Computed values

Task: estimate the r²SCAN+rVV10 result for RbAgAl2S4 in I-4.
Answer: mean atomic volume 23.0 A^3/atom

Q: What does r2SCAN meta-GGA give for Rb2PdAs2 in Cmcm?
A: The mean atomic volume is 32.8 A^3/atom.

Q: What does r²SCAN+rVV10 give for CoMnO(PO4) in C2/c?
A: The mean atomic volume is 10.7 A^3/atom.

Q: What does r²SCAN+rVV10 give for Na2CdSe2 in I-42d?
A: The mean atomic volume is 25.5 A^3/atom.

Task: estimate the r2SCAN meta-GGA result for CdZn7 in P-6m2.
Answer: mean atomic volume 15.8 A^3/atom

Q: What does r2SCAN meta-GGA give for KBaMn2Bi3 in I4/mmm?
A: The mean atomic volume is 32.4 A^3/atom.

Task: estimate the DFT (PBE) result for LaAlO3 (lanthanum aluminium oxide) in Imma.
Answer: mean atomic volume 11.2 A^3/atom
Experimentally, LaAlO3 (Pm-3m) has a volume of 11.11 Å³/atom (diffraction).

Q: What does DFT (PBE) give for MnBi2 in I4/mcm?
A: The mean atomic volume is 24.5 A^3/atom.

Q: What does r2SCAN meta-GGA give for TlReCl6 in F-43m?
A: The mean atomic volume is 29.1 A^3/atom.

Task: estimate the r2SCAN meta-GGA result for LiRuB in Pbcm.
Answer: mean atomic volume 12.6 A^3/atom

Q: What does r²SCAN+rVV10 give for Cs6InAs3 in P21/m?
A: The mean atomic volume is 39.0 A^3/atom.
Experiment gives Cs6InAs3 (P21/m) a volume of 39.83 Å³/atom (diffraction).

Task: estimate the DFT (PBE) result for WMoReC3 in R3.
Answer: mean atomic volume 10.3 A^3/atom